DFT results

B3BiC3LuPtSc (space group R3) by HSE06 (remark: without spin-orbit coupling) => theoretical electronic band gap 0.22 eV
barium hafnium titanium oxide Ba2HfTiO6 (space group P4/mmm) by HSE06 => theoretical electronic band gap 3.30 eV; vs expt.: BaHf0.5Ti0.5O3 (alloy, amorphous): optical gap 4.6 eV (film, spectroscopic ellipsometry)
Ca2CuWO6 (space group P-1) by r2SCAN+U => theoretical electronic band gap 2.17 eV
B2S4Zn (space group I-4) by HSE06 => theoretical electronic band gap 3.70 eV
Mn-Cu compound MnCu7 (space group C2/m) by r²SCAN => theoretical electronic band gap 0.00 eV
Ag5CrGa5Mn4Te15 (space group Cm) by HSE06 => theoretical electronic band gap 0.79 eV
SiTe2O8 (space group P2) by HSE06 => theoretical electronic band gap 3.24 eV
AlB2-type B2Nb by r²SCAN => theoretical electronic band gap 0.00 eV; vs expt.: band gap 0 eV (a metal, no gap)
BO4V (space group I-4) by PBEsol => theoretical electronic band gap 2.94 eV
sodium magnesium hydride Na2MgH4 (space group I4/mmm) by HSE06 => theoretical electronic band gap 4.53 eV
aluminum silicide Al15Si4 (space group I-43d) by r²SCAN => theoretical electronic band gap 0.00 eV
CaBeAsP (space group P21/m) by r²SCAN => theoretical electronic band gap 0.22 eV
Bi2WO6 (space group C2/c) by r²SCAN => theoretical electronic band gap 3.17 eV
CsKS4Sb2 (space group C2) by HSE06 => theoretical electronic band gap 2.47 eV
AsCdGaTe (space group R3m) by HSE06 => theoretical electronic band gap 0.00 eV
Cr3F6Li8Si6 (space group I4/mmm) by r²SCAN => theoretical electronic band gap 0.00 eV
tin tungsten oxide Sn3WO6 (space group C2/m) by HSE06 => theoretical electronic band gap 3.21 eV
Cu2Ga2SSe3 (space group C2) by HSE06 => theoretical electronic band gap 1.55 eV; vs expt.: CuGaS0.5Se1.5 (alloy, I-42d): optical gap 1.67 eV (absorption)
B3 BeTe by HSE06 => theoretical electronic band gap 2.66 eV; vs expt.: band gap 2.7 eV (zincblende)
Mo6OsPt (space group Pm-3) by r²SCAN => theoretical electronic band gap 0.00 eV
ClLi2O2V (space group C2/m) by r2SCAN+U => theoretical electronic band gap 1.21 eV
tantalum vanadium oxide TaVO4 (space group Cmmm) by r2SCANh => theoretical electronic band gap 1.76 eV
LiNaS3ScSeY (space group R3m) by HSE06 => theoretical electronic band gap 2.41 eV
Bi2LaLi3O12Te2 (space group I41/acd) by HSE06 => theoretical electronic band gap 4.25 eV
AsBiO3 (space group P-1) by r2SCAN+D4 => theoretical electronic band gap 2.85 eV
C4ScTaTiW (space group R3m) by PBEsol => theoretical electronic band gap 0.00 eV
Nb3TeBr3Cl4 (space group P3m1) by r2SCAN+rVV10 => theoretical electronic band gap 0.84 eV
Zr-Rh-Cu-Sn compound ZrRhCuSn (space group F-43m) by HSE06 => theoretical electronic band gap 0.17 eV
lanthanum nickel oxide La4Ni2O9 (space group P2/c) by r2SCAN+U => theoretical electronic band gap 0.27 eV
As2O5 (space group C2/c) by HSE06 => theoretical electronic band gap 4.30 eV
Cd4Mn8S9Se3 (space group P-4m2) by HSE06 => theoretical electronic band gap 2.06 eV
chalcopyrite CaGeN2 by HSE06 => theoretical electronic band gap 4.00 eV